DFT (r2SCAN) gives rhombohedral KSr₂O₆I (R3̄) (biaxially strained by -0.75% in the (112̄0) plane) an energy relative to the unstrained cell of 0.594 meV/atom and a mean in-plane stress, positive in tension of -0.822 GPa.
hybrid DFT (HSE06) predicts that r-BN (R3m) (uniaxial strain ∥ [112̄0]: +1%) has a computed smallest direct gap of 6.096 eV. Experiment gives BN (hexagonal (layered), P63/mmc) a smallest direct gap of 6.42 eV (film, 300 K, photocurrent excitation spectroscopy).
PET-MAD-S 1.6 (machine-learned potential) predicts that CdS (P42/mnm) (-2.4% uniaxial strain along [110]) has an energy relative to the unstrained cell of 1.727 meV/atom and a uniaxial stress, positive in tension of -0.879 GPa.
DFT (PBEsol) predicts that orthorhombic Ba₂La₂Cu₂S₄TeSe (Amm2) has a formation energy of -1.65 eV per atom.
DFT (PBEsol) predicts that orthorhombic Lu₃GeSe₂ (Immm) has a formation energy of -1.48 eV per atom.
r2SCAN+D3(BJ) predicts that tetragonal AgCu₂AsTe₄ (I4̄2m) has a formation energy of -0.01 eV per atom.
hybrid DFT (HSE06) predicts that orthorhombic Y₂Ag₃Pt₃P₂ (Fmm2) has a density of states within about 0.4 eV of the Fermi level of 0.285 states/eV per atom, a highest zone-centre vibration of the computed cell of 378.4 cm⁻¹ and an energy of mixing from YPt3P and YAg3P in the P4mm structure of 95.53 meV/atom.
hybrid DFT (HSE06) predicts that CaCu2GaGe (I4mm) has a density of states within about 0.2 eV of the Fermi level of 0.312 states/eV per atom.
HSE12 predicts that Ag3Ga (Pm-3m) has a volume of 17.3 Å³ per atom.
PET-OMAD-S (machine-learned potential) predicts that tetragonal NbPd (P4/mmm) (remark: without LO-TO splitting) has a highest zone-center phonon frequency of 195 cm⁻¹.
hybrid DFT (HSE06) predicts that cubic V (Pm3̄n) has a volume of 13.3 Å³ per atom. Measurements on V (Im-3m) find a volume of 13.86 Å³/atom (diffraction).
DFT (PBEsol) predicts that monoclinic In₃GaP₂Sb₂ (C2) (biaxially strained by +1% in the (100) plane) has an energy relative to the unstrained cell of 1.330 meV/atom and a mean in-plane stress, positive in tension of 0.746 GPa.
DFT (PBEsol) predicts that orthorhombic In₅As₃SO₂ (Pmm2) (uniaxial strain ∥ [100]: -1.6%) has an energy relative to the unstrained cell of 1.546 meV/atom and a uniaxial stress, positive in tension of -1.193 GPa.
DFT (r2SCAN) gives monoclinic RbAsS₂ (Cc) (biaxially strained by +1% in the (010) plane) a static dielectric constant of 7.3.
DFT (PBEsol) gives tetragonal Al₄NAs₂Bi (I4̄) a lowest optical phonon at the zone centre (negative if imaginary) of 79.51 cm⁻¹.
DFT (PBEsol) gives monoclinic CaTl₂Br₄ (C2/m) (remark: doubtful: the cells may differ in a second way, such as a distortion that only some of them made, so their differences needn't come from the stated change) a static dielectric constant of 12.8.
DFT (PBEsol) predicts that rhombohedral In₇PAs₆ (R3m) has a bulk modulus of 57 GPa.
r2SCAN+D4 predicts that monoclinic BaSiSe₃ (C2/m) has a computed band gap of 2.54 eV.
SCAN+rVV10 predicts that Hg4SnPb3S4 (P3m1) has a volume of 27.2 Å³ per atom.
optB86b-vdW gives tetragonal ordered Ge₀.₉Si₀.₁ (I4̄) a volume of 23.5 Å³ per atom.
SevenNet-0 (machine-learned potential) gives trigonal InAl₄BSb₆ (P3m1) a lowest optical phonon at the zone centre (negative if imaginary) of 18.12 cm⁻¹.
DFT (r2SCAN) predicts that monoclinic SbGa₃NAs₃ (Pm) has a density of states within about 0.2 eV of the Fermi level of 0.105 states/eV per atom.
optB88-vdW gives monoclinic LaGaSe₂ (P2₁) a mean electron effective mass of 0.39 electron masses.
LAK gives tetragonal ZrCuIn₂ (P4/mmm) (at the lattice parameters of ZrAgIn₂) a density of states within about 0.2 eV of the Fermi level of 0.358 states/eV per atom and a mean Fermi velocity of 6.065 10⁵ m/s.
optB88-vdW gives hexagonal SrLiAs (P6̄m2) a bulk modulus of 39 GPa.
DFT (r2SCAN) predicts that tetragonal La₆MnZnN₂ (I4/mmm) (biaxially strained by -2.4% in the (110) plane) has a density of states within about 0.2 eV of the Fermi level of 0.771 states/eV per atom, a spin polarisation near the Fermi level of -18.84 % and a largest spin moment on one atom of 4.475 μB.
LAK gives monoclinic NaAgFeBr₄ (P2/m) a net magnetic moment of 0.57 μB per atom.
MS2 predicts that monoclinic Cu₂Al₂SeTe₃ (C2) (remark: doubtful: it includes the strain energy of another functional's geometry) has a formation energy of -0.41 eV per atom.
r2SCAN+D3(BJ) predicts that rhombohedral Bi₂Sb₂S₃Te₃ (R3̄m) (shear strain of +6.75% between the [11̄00] and [0001] directions) (remark: without LO-TO splitting) has a highest zone-center phonon frequency of 249 cm⁻¹.
DFT (PBEsol) predicts that monoclinic Ba₂Y₂Ag₂S₂Te₃Se (Cm) has a mean distance from Se to its 3 nearest neighbours of 2.800 Å and a mean distance from Te to its 3 nearest neighbours of 2.959 Å.
PET-OMat-S (machine-learned potential) gives LiNi4Sb (F-43m) (remark: without LO-TO splitting) a highest zone-center phonon frequency of 364 cm⁻¹.
SOGGA predicts that monoclinic Ba₂SrIn₂AsP₃ (Cm) has a volume of 27.2 Å³ per atom.